Within GW (G0W0 from PBE), tetragonal AlScN2 in P4/mmm (+2% equibiaxial strain in (110), other strain components zero) is found to have a theoretical direct band gap of 1.769 eV.
Within DFT (PBE), hexagonal Si3P4 in P63/m (remark: doubtful: the gap is so narrow that the bands may be crossed or inverted) is found to have a theoretical direct band gap of 0.087 eV.
orthorhombic Sn2GeSiO8 in Pmmm (under +3% shear between [010] and [100]) was studied in PBE0, where its theoretical direct band gap equals 3.686 eV.
Within DFT-LDA, monoclinic SnHg4GeSe8 in C2 (+3.6% axial strain along [010] at fixed cross-section) is found to have a theoretical direct band gap of 0.232 eV.
trigonal NaSbTe2 in P3m1 was studied in HSE06@PBE, where its theoretical direct band gap equals 0.678 eV. Experiment gives NaSbTe2 (alloy, Fm-3m) a band gap of 0.47 eV.
rhombohedral Ru4GeSi3 in R3 (-3% equibiaxial strain in (0001)) was studied in DFT (PBE) (remark: doubtful: the gap is so narrow that the bands may be crossed or inverted), where its theoretical direct band gap equals 0.169 eV.
GaP was studied in GW (G0W0 from PBE), where its theoretical direct band gap equals 2.333 eV. Experiment gives it a smallest direct gap of 2.77 eV (E0 transition).
trigonal Mg8S7Se in P3m1 (under uniaxial strain of +1% in the [0001] direction) was studied in HSE06@PBE, where its theoretical direct band gap equals 3.649 eV.
MgCu2SnS4 in I-4 (+1.5% uniaxial strain along [001]) was studied in HSEsol, where its theoretical direct band gap equals 1.411 eV. In the lab, MgCu2SnS4 (I-4) shows a band gap of 1.55 eV (film, optical absorption).
monoclinic Al4Ba2AsP3 in P21 (under uniaxial strain of -1.5% in the [100] direction) was studied in PBE+D4, where its theoretical direct band gap equals 1.141 eV.
cubic HfO2 was studied in GW (G0W0 from PBE), where its theoretical direct band gap equals 5.209 eV. Measurements on HfO2 (monoclinic, P21/c) find a smallest direct gap of 5.61 eV (powder, 300 K, diffuse reflectance).
cubic perovskite PbRbCl3 in Pm-3m (external pressure of 2 GPa) was studied in GW (G0W0 from PBE), where its theoretical direct band gap equals 2.965 eV.
Within HSE06@PBE, rhombohedral SnMg2GeO6 in R3 (-2% equibiaxial strain in (11-20)) is found to have a theoretical direct band gap of 4.119 eV.
Within HSE06+D3(BJ)-ATM, rhombohedral BiKO2 in R-3m (fixed RbBiO2 cell) is found to have a theoretical direct band gap of 2.821 eV.
Within PBE+D3(BJ), Cs3Bi in Fm-3m is found to have a theoretical direct band gap of 0.818 eV.
Within GLLB-SC, rhombohedral SrPbNF in R3m is found to have a theoretical direct band gap of 3.157 eV.
Within RPBE, orthorhombic AsTaO4 in Cmmm is found to have a theoretical direct band gap of 1.129 eV.
orthorhombic MoWSe4 in Pmma (+2% equibiaxial strain in (100), other strain components zero) was studied in HSE06@PBE, where its theoretical direct band gap equals 1.600 eV. As measured, unstrained MoWSe4 (alloy, P63/mmc) has a smallest direct gap of 1.6 eV (80 K, reflectance).
monoclinic SnGeSiN4 in P21/m (-3% equibiaxial strain in (001), other strain components zero) was studied in DFT-LDA, where its theoretical direct band gap equals 2.245 eV.
Within DFT (PBE), GaAl3PAs3 in R3m (-1% biaxial strain in the (0001) plane) is found to have a theoretical direct band gap of 1.346 eV.
rhombohedral In2Sc2YN5 in R3m (+2% equibiaxial strain in (0001), other strain components zero) was studied in DFT-LDA, where its theoretical direct band gap equals 1.759 eV.
Within GW (G0W0 from PBE), trigonal Sn2S3Se in P3m1 is found to have a theoretical direct band gap of 1.678 eV.
tetragonal GeSi3 in P-4m2 was studied in WC, where its theoretical direct band gap equals 0.581 eV.
Sc6GaN7 in R-3m (on the lattice of Sc6InN7) was studied in DFT (PBEsol), where its theoretical direct band gap equals 1.088 eV.
AgInW2O8 in P2/c (-2.4% biaxial strain in the (001) plane, other dimensions held) was studied in DFT (PBEsol), where its theoretical direct band gap equals 1.841 eV. When AgInW2O8 (P2/c) is measured, the band gap is 3.12 eV (nanostructure, UV-vis diffuse reflectance).
Within HSE06@PBE, monoclinic ZrCl4 in P2/c (under +0.75% shear between [010] and [001]) is found to have a theoretical direct band gap of 5.196 eV.
Within DFT (PBEsol), trigonal Zn2SSe in P3m1 (external pressure of 1 GPa) is found to have a theoretical direct band gap of 1.512 eV.
Within PBEsol+D3(BJ), zinc-blende ZnO (+1% equibiaxial strain in (111)) is found to have a theoretical direct band gap of 0.774 eV. Experiment gives unstrained ZnO (zinc blende, F-43m) a band gap of 3.27 eV.
monoclinic OsSbSe in P21/c was studied in HSE06 hybrid DFT, where its theoretical direct band gap equals 2.059 eV.
orthorhombic HfSiO4 in Cmmm was studied in DFT-LDA, where its theoretical direct band gap equals 1.713 eV.
BaSrHfTiO6 in F-43m (-0.75% biaxial strain in the (001) plane) was studied in GW (G0W0 from PBE), where its theoretical direct band gap equals 4.048 eV.
Within DFT (PBE), open-framework Si (Si24) is found to have a theoretical direct band gap of 0.596 eV. In experiments on it, the smallest direct gap is 1.51 eV (single crystal, optical absorption).